First-principles data

With PET-OMAD-S+D3(BJ) (machine-learned potential), we obtain for coronene (C24H12) (remark: without LO-TO splitting) a highest Γ-point phonon frequency of 3096 cm-1. With rVV10, we obtain for NbPtSSe3 in P3m1 (remark: without LO-TO splitting) a highest Γ-point phonon frequency of 321 cm-1. With DFT-PBEsol, we obtain for NbWMn4 in P-3m1 (remark: without LO-TO splitting) a highest Γ-point phonon frequency of 320 cm-1. Calculations on WCo8 in I4/mmm with MACE-MPA-0 (machine-learned potential) (remark: without LO-TO splitting) yield a highest Γ-point phonon frequency of 242 cm-1. With DFT (r2SCAN), we obtain for BaCd2P2 in P-3m1 (+3% biaxial strain in the (11-20) plane) (remark: without LO-TO splitting) a highest Γ-point phonon frequency of 245 cm-1. In experiments on unstrained BaCd2P2 (P-3m1), the highest zone-centre phonon is 262 cm⁻¹ (powder, Raman). With PET-OMat-S (machine-learned potential), we obtain for Ta2P3 in C2/m (remark: without LO-TO splitting) a highest Γ-point phonon frequency of 423 cm-1. With DFT-PBEsol, we obtain for HfZrPt12In2 in I4/mmm (remark: without LO-TO splitting) a highest Γ-point phonon frequency of 203 cm-1. Calculations on C4H21NO6 in P2_1/m (pressure: 2 GPa) with r²SCAN+D3(BJ) (remark: without LO-TO splitting) yield a highest Γ-point phonon frequency of 3412 cm-1. With DFT-PBEsol, we obtain for Ca4N2HBr in R-3m (remark: without LO-TO splitting) a highest Γ-point phonon frequency of 796 cm-1. Calculations on C12H14Ru in P2_12_12_1 with PET-OMAD-S+D3(BJ) (machine-learned potential) (remark: without LO-TO splitting) yield a highest Γ-point phonon frequency of 3114 cm-1. With DFT-PBEsol, we obtain for MnWC2 in P63/mmc (remark: without LO-TO splitting) a highest Γ-point phonon frequency of 761 cm-1. Calculations on Ni5AgSe in P4/mmm with DFT-PBEsol (remark: without LO-TO splitting) yield a highest Γ-point phonon frequency of 269 cm-1. With DFT-PBEsol, we obtain for BaScB2O6 in R-3 (remark: without LO-TO splitting) a highest Γ-point phonon frequency of 1257 cm-1. Calculations on a nanosheet of MgCl2 with PET-MAD-S 1.6 (machine-learned potential) (remark: without LO-TO splitting) yield a highest Γ-point phonon frequency of 390 cm-1. Calculations on Ti5In4Ga in P4/mmm with PET-OMat-S (machine-learned potential) (remark: without LO-TO splitting) yield a highest Γ-point phonon frequency of 243 cm-1. With BLYP, we obtain for AgBGe4N4 in P-43m (remark: without LO-TO splitting) a highest Γ-point phonon frequency of 993 cm-1. Calculations on Hf8Ni in I4/mmm with MACE-MPA-0 (machine-learned potential) (remark: without LO-TO splitting) yield a highest Γ-point phonon frequency of 134 cm-1. With PET-OMAD-S (machine-learned potential), we obtain for K4LiCuAsBi in Cm (remark: without LO-TO splitting) a highest Γ-point phonon frequency of 439 cm-1. With DFT (r2SCAN), we obtain for fluorite-type NiSi2 (+1.5% (001) biaxial strain, out-of-plane dimension fixed) (remark: without LO-TO splitting) a highest Γ-point phonon frequency of 324 cm-1. Calculations on Pt3Ni3GeSi2 in I-4m2 with MACE-MPA-0 (machine-learned potential) (remark: without LO-TO splitting) yield a highest Γ-point phonon frequency of 359 cm-1. With EAM (force field), we obtain for PtCu3Al6 in P3m1 (remark: without LO-TO splitting) a highest Γ-point phonon frequency of 323 cm-1. With PET-OMAD-S (machine-learned potential), we obtain for ZrNbGa in I4/mmm (remark: without LO-TO splitting) a highest Γ-point phonon frequency of 240 cm-1. With PET-OMat-S (machine-learned potential), we obtain for Hf2MnCo3 in R-3m (remark: without LO-TO splitting) a highest Γ-point phonon frequency of 318 cm-1. With PET-OMat-S (machine-learned potential), we obtain for Fe5Pt6Pd in Cmmm (remark: without LO-TO splitting) a highest Γ-point phonon frequency of 240 cm-1. With GFN1-xTB (tight binding), we obtain for InAl4P4Sb in Imm2 (remark: without LO-TO splitting) a highest Γ-point phonon frequency of 414 cm-1. Calculations on TiV2C2 in R-3m with PET-OMAD-S (machine-learned potential) (remark: without LO-TO splitting) yield a highest Γ-point phonon frequency of 670 cm-1. With rVV10, we obtain for C3H6NSb in C2/c (pressure: 4 GPa) (remark: without LO-TO splitting) a highest Γ-point phonon frequency of 3128 cm-1. With PET-OMat-S (machine-learned potential), we obtain for Ir2Pt3Cu2 in R3m (remark: without LO-TO splitting) a highest Γ-point phonon frequency of 244 cm-1. Calculations on CoCu7 in Fm-3m with DFT-PBEsol (remark: not the ground state; without LO-TO splitting) yield a highest Γ-point phonon frequency of 275 cm-1. Calculations on TaRhCoZn in I-4m2 with SevenNet-0 (machine-learned potential) (remark: without LO-TO splitting) yield a highest Γ-point phonon frequency of 182 cm-1. Calculations on cubic SrTiO3 in Pm-3m (+2.4% (111) biaxial strain, out-of-plane dimension fixed) with DFT-PBEsol (remark: without LO-TO splitting) yield a highest Γ-point phonon frequency of 494 cm-1. In the lab, unstrained SrTiO3 (cubic perovskite, Pm-3m) shows a highest zone-centre phonon of 546.1 cm⁻¹ (single crystal, 300 K, FTIR reflectivity). With SevenNet-l3i5 (machine-learned potential), we obtain for RbReF6 in R-3m (remark: without LO-TO splitting) a highest Γ-point phonon frequency of 636 cm-1.